Calculated properties

Measurements on Ag (Fm-3m) find a bulk modulus of 101 GPa (fcc, 298 K).
Task: estimate the PW91 result for fcc metallic silver.
Answer: bulk modulus 91 GPa

When Pt (Fm-3m) is measured, the bulk modulus is 278 GPa.
Task: estimate the revPBE result for platinum (Pt) (Fm-3m).
Answer: bulk modulus 239 GPa

Task: estimate the GFN1-xTB (tight binding) result for AlGa3As3Sb (Pmm2).
Answer: bulk modulus 59 GPa

Q: What does WC give for zinc blende SiGe?
A: The bulk modulus is 82 GPa.

Task: estimate the DFT-PBEsol result for MoWC (P3m1).
Answer: bulk modulus 312 GPa

Task: estimate the DFT-PBE result for CuAgLi4Sb2 (R3m).
Answer: bulk modulus 49 GPa

Task: estimate the SevenNet-l3i5 (machine-learned potential) result for Al2Ga3PAs4 (R3m).
Answer: bulk modulus 65 GPa

Task: estimate the EAM (force field) result for Fe2PtNi (P4/mmm).
Answer: bulk modulus 173 GPa

Q: What does PET-OMAD-S (machine-learned potential) give for Cd3MgS2Te2 (R3m)?
A: The bulk modulus is 47 GPa.

Task: estimate the MACE-MPA-0 (machine-learned potential) result for BiY4Sb3 (Pm-3m).
Answer: bulk modulus 57 GPa

Q: What does PET-MAD-S 1.6+D3(BJ) (machine-learned potential) give for Bi3SbSe3Te3 (Cm)?
A: The bulk modulus is 32 GPa.

In the lab, GaP (F-43m) shows a bulk modulus of 91.43 GPa.
Task: estimate the PBE+D3(BJ) result for cubic gallium monophosphide.
Answer: bulk modulus 86 GPa